First-principles data

Q: What does RPA give for ScAu (Pm-3m) (on the r2SCAN structure)?
A: The cohesive energy is 4.40 eV per atom.

Q: What does DFT (PBEsol) give for hexagonal close-packed Y?
A: The volume is 31.3 Å³/atom.
In the lab, it shows a volume of 33.79 Å³/atom (diffraction).

Q: What does HSE06+D3 give for cubic GdIr2 (Fd-3m, No. 227)?
A: The lattice constant a is 7.448 Å.
Experimentally, GdIr2 (Fd-3m) has a = 7.55 Å (C15 Cu2Mg type).

Task: estimate the B3LYP result for monoclinic Cu2GeS3.
Answer: isotropic shear modulus 33.8 GPa, isotropic Young's modulus 85.8 GPa, isotropic Poisson's ratio 0.268, elastic constant C11 115 GPa, elastic constant C12 36.9 GPa and elastic constant C13 29.9 GPa

Task: estimate the DFT (r2SCAN) result for β-Ga2O3 (remark: of the electrons alone, at long wavelengths).
Answer: refractive index 1.94 and birefringence 0.0324
Experiment gives it a refractive index of 1.95 (β, at 589 nm).

Q: What does revPBE give for gahnite (Al2O4Zn)?
A: The static dielectric constant is 9.8.
Measurements on Al2O4Zn (Fd-3m) find a static permittivity of 8.5 (spinel, ceramic, at microwave frequency).

Task: estimate the vdW-DF3-opt2 result for 3C-CSi.
Answer: elastic constant C33 387 GPa, elastic constant C44 244 GPa and elastic constant C66 244 GPa
As measured, it has a C44 of 256 GPa (zinc blende (3C, beta), quoted earlier experiment).

Q: What does RPBE give for orthorhombic B2CsNbO6 (Pmn2_1, No. 31)?
A: The volume is 16.6 Å³/atom.
In the lab, it shows a volume of 14.58 Å³/atom (diffraction).

Task: estimate the r2SCAN+rVV10 result for chalcopyrite CuInS2 (I-42d, No. 122).
Answer: cohesive energy 3.87 eV per atom

Q: What does RPBE give for Cu3PS4 (Pmn21)?
A: The volume is 18.3 Å³/atom.
Measurements on Cu3PS4 (Pmn21) find a volume of 17.52 Å³/atom (diffraction).

Q: What does DFT (r2SCAN) give for delafossite CuFeO2 (R-3m)?
A: The formation energy is -1.22 eV/atom.
As measured, CuFeO2 (R-3m) has a formation enthalpy of -127.3 kcal/mol (single crystal, 298 K).

Task: estimate the DFT (LDA) result for hexagonal B2Tb (P6/mmm, No. 191).
Answer: lattice constant a 3.242 Å and lattice constant c 3.842 Å
Measurements on it find a = 3.29, c = 3.878 Å (AlB2 type).

Task: estimate the r2SCAN+D4 result for chalcopyrite GeP2Zn (I-42d, No. 122).
Answer: formation energy -0.29 eV/atom
Experimentally, GeP2Zn (I-42d) has a formation enthalpy of -96.7 kJ/mol.

Q: What does r2SCAN+D3 give for marokite (CaMn2O4) (remark: in its own antiferromagnetic order)?
A: The magnetic moment is 0.00 μB/atom.

Q: What does QSGW with the vertex give for orthorhombic HfO3Sr (Pnma, No. 62) (on the r2SCAN structure)?
A: The theoretical least direct gap is 7.61 eV.
In the lab, HfO3Sr (Pnma) shows a band gap of 6.1 eV (film, spectroscopic ellipsometry).

Q: What does r2SCAN0 give for GaMo4S8 (F-43m)?
A: The lattice constant a is 9.737 Å.
Measurements on it find a = 9.74 Å (diffraction).

Q: What does revPBE give for Cs3Bi2I6Cl3 (P-3m1) (remark: it relaxed far from the starting structure)?
A: The formation energy is -1.13 eV/atom.

Task: estimate the vdW-DF2 result for triclinic Al4B14Ba6O33 (P-1, No. 2).
Answer: volume 13.2 Å³/atom
As measured, it has a volume of 12.44 Å³/atom (290 K, diffraction).

Q: What does B3LYP give for CoS2 (Pa-3)?
A: The theoretical least direct gap is 1.67 eV.

Q: What does r2SCAN+D3 give for trirutile NiO6Ta2?
A: The lattice constant a is 4.715 Å and the lattice constant c is 9.073 Å.
In the lab, NiO6Ta2 (P42/mnm) shows a = 4.7, c = 9.1 Å (trirutile).

Task: estimate the vdW-DF2 result for tetragonal F4GdLi (I4_1/a, No. 88).
Answer: isotropic shear modulus 30.9 GPa, isotropic Young's modulus 81.6 GPa, isotropic Poisson's ratio 0.321, elastic constant C11 107 GPa, elastic constant C12 51.6 GPa and elastic constant C13 58.1 GPa

Task: estimate the revPBE result for geikielite (MgTiO3) (R-3).
Answer: elastic constant C33 243 GPa, elastic constant C44 67.4 GPa and elastic constant C66 87.1 GPa

Q: What does r2SCAN, corrected for spin-orbit coupling give for cotunnite-type SnCl2 (Pnma)?
A: The formation energy is -1.13 eV/atom.
As measured, it has a formation enthalpy of -325.1 kJ/mol (298 K).

Q: What does B3LYP give for lime (CaO)?
A: The theoretical band gap is 5.67 eV.
As measured, it has a band gap of 7.0 eV (NaCl type, approximate value).

Q: What does DFT (r2SCAN) give for monoclinic NaO4V2 (C2/c, No. 15)?
A: The lattice constant a is 11.713 Å, the lattice constant b is 5.759 Å, the lattice constant c is 5.067 Å and the cell angle β is 107.37 degrees.

Task: estimate the BEEF-vdW result for wurtzite MgTe.
Answer: lattice constant a 4.628 Å and lattice constant c 7.565 Å
In experiments on it, a = 4.53, c = 7.34 Å (wurtzite).

Q: What does hybrid DFT (HSE06) give for trigonal Bi2CaMg2 (P-3m1, No. 164) (on the r2SCAN+rVV10 structure)?
A: The theoretical least direct gap is 1.12 eV.

Task: estimate the PBE+D3 result for cubic BaO3Ti (Pm-3m, No. 221).
Answer: theoretical band gap 1.82 eV
When it is measured, the band gap is 3.41 eV (thermal gap from high-temperature equilibrium conductivity (above 600 C), conductivity minimum vs PO2).

Q: What does G₀W₀@HSE06 give for alpha-Cr2O3 (on the r2SCAN+U structure)?
A: The theoretical band gap is 4.89 eV.
In experiments on Cr2O3 (R-3c), the band gap is 3.5 eV (eskolaite).

Q: What does DFT (PBE) give for rock-salt LaN (Fm-3m)?
A: The formation energy is -1.27 eV/atom.
When it is measured, the formation enthalpy is -302 kJ/mol (rock salt).

Task: estimate the r2SCANh result for orthorhombic NaO3Os (Pnma, No. 62).
Answer: volume 10.7 Å³/atom

Q: What does r2SCAN+D4 give for Eu3Fe5O12 (Ia-3d)?
A: The theoretical least direct gap is 0.30 eV.